First-principles data

formula & symmetry & functional & volume [Å³ per atom] & experiment \\
\hline
cubic F$_{3}$KMn & - & rVV10 & 14.9 & volume = 14.66 Å³/atom (190 K, diffraction) \\
orthorhombic SiP & Cmc21 & DFT (r2SCAN) & 21.8 & volume = 20.64 Å³/atom (293 K, diffraction) \\
O'3-NaNiO2 & C2/m & r2SCAN+D4 & 9.7 & volume = 9.98 Å³/atom (diffraction) \\
B2 TiCo & Pm-3m & optB88-vdW & 13.1 & - \\
L21 InPd$_{2}$Zr & - & rev-vdW-DF2 & 17.8 & - \\
B33 ZrNi & Cmcm & r2SCANh & 16.4 & volume = 16.65 Å³/atom (diffraction) \\
orthorhombic F$_{3}$Sb & Ama2 & r2SCAN+D3 & 15.9 & volume = 16.76 Å³/atom (diffraction) \\
C40 Si$_{2}$Ta & P6$_{4}$22 & revTPSS & 14.2 & volume = 14.47 Å³/atom (diffraction) \\
rhombohedral BiFeO$_{3}$ & - & DFT (r2SCAN) & 12.4 & volume = 12.46 Å³/atom (298 K, diffraction) \\
B2 CoZr & Pm$\bar{3}$m & vdW-DF-cx & 15.5 & volume = 16.09 Å³/atom (diffraction) \\
LuCo3B2 & P6/mmm & optB86b-vdW & 10.5 & volume = 10.77 Å³/atom (diffraction) \\
CsCl-type AgLa & Pm$\bar{3}$m & r2SCAN0 & 28.2 & volume = 26.58 Å³/atom (diffraction) \\
spinel CdIn$_{2}$S$_{4}$ & - & optB88-vdW & 23.7 & volume = 22.48 Å³/atom (diffraction) \\
defect chalcopyrite In$_{2}$Te$_{4}$Zn & - & AM05 & 33.6 & - \\
filled skutterudite CaFe$_{4}$Sb$_{12}$ & - & r2SCANh & 23.1 & - \\
layered LiO$_{2}$V & R$\bar{3}$m & rev-vdW-DF2 & 8.6 & - \\
Cu12Sb4S13 & I-43m & MS2 & 18.7 & volume = 19.00 Å³/atom (295 K, diffraction) \\
monoclinic Cu$_{2}$O$_{2}$Pb & C2/c & BLYP & 17.2 & volume = 15.08 Å³/atom (diffraction) \\
BaH2 & Pnma & BEEF-vdW & 19.1 & volume = 18.54 Å³/atom (diffraction) \\
rhombohedral AgAsSe$_{2}$ & R$\bar{3}$m & r2SCAN+rVV10 & 21.1 & volume = 22.54 Å³/atom (diffraction) \\
Mn2Al3Si3O11(OH)3 & P21/m & DFT (r2SCAN) & 9.1 & volume = 9.33 Å³/atom (diffraction) \\
orthorhombic LuNi & Pnma & optB86b-vdW & 18.2 & - \\
orthorhombic Ni$_{3}$O$_{8}$V$_{2}$ & Cmce & HSEsol & 10.3 & volume = 10.65 Å³/atom (diffraction) \\
orthorhombic AgRb$_{2}$S$_{4}$V & Fddd & MS2 & 28.4 & volume = 28.16 Å³/atom (diffraction) \\